{"formula": "CuLi5", "sg": "P4/mmm", "xc": "HSE", "remark": "without LO-TO splitting", "highest zone-center phonon frequency [cm⁻¹]": 329}
{"formula": "PbHf2Ba3O9", "sg": "P-3m1", "xc": "SevenNet-l3i5 (machine-learned potential)", "remark": "without LO-TO splitting", "highest zone-center phonon frequency [cm⁻¹]": 762}
{"formula": "Cd2Sr2BaO5", "sg": "C2/m", "xc": "GGA-PBEsol", "remark": "without LO-TO splitting", "highest zone-center phonon frequency [cm⁻¹]": 421}
{"formula": "Sn3S5Se", "sg": "R3", "xc": "rVV10", "remark": "without LO-TO splitting", "highest zone-center phonon frequency [cm⁻¹]": 304}
{"formula": "ReV3", "sg": "P4/mmm", "xc": "r²SCAN", "remark": "without LO-TO splitting", "highest zone-center phonon frequency [cm⁻¹]": 338}
{"formula": "ZnCo4", "sg": "I4/m", "case": "16 GPa", "xc": "GGA-PBEsol", "remark": "without LO-TO splitting", "highest zone-center phonon frequency [cm⁻¹]": 310}
{"formula": "YIn2Al", "sg": "P4/mmm", "xc": "r²SCAN", "remark": "without LO-TO splitting", "highest zone-center phonon frequency [cm⁻¹]": 226}
{"formula": "LiO", "sg": "P42/mnm", "case": "under uniaxial strain of -0.8% in the [100] direction", "xc": "HSE", "remark": "without LO-TO splitting", "highest zone-center phonon frequency [cm⁻¹]": 941, "experimental value": "unstrained LiO (P63/mmc): highest zone-centre phonon 788 cm⁻¹ (powder, Raman)"}
{"formula": "Sr2Ga3Ge", "sg": "Pmm2", "xc": "HSE", "remark": "without LO-TO splitting", "highest zone-center phonon frequency [cm⁻¹]": 263}
{"formula": "Rh2Ga2Ge", "sg": "P-3m1", "xc": "MACE-MPA-0 (machine-learned potential)", "remark": "without LO-TO splitting", "highest zone-center phonon frequency [cm⁻¹]": 217}
{"formula": "Ca2CN2Cl2", "sg": "C2/m", "xc": "r²SCAN", "remark": "without LO-TO splitting", "highest zone-center phonon frequency [cm⁻¹]": 2086}
{"formula": "Au2LaSi2", "sg": "I4/mmm", "xc": "vdW-DF2", "remark": "without LO-TO splitting", "highest zone-center phonon frequency [cm⁻¹]": 387}